[r2SCAN+SOC] AgIn₂ (P6₃/mmc, No. 194): average volume per atom = 22.5 A^3/atom [expt.: AgIn2 (I4/mcm): volume = 22.17 Å³/atom (diffraction)]
[SevenNet-l3i5 (machine-learned potential)] wurtzite gallium antimonide (P6₃mc, No. 186): average volume per atom = 29.8 A^3/atom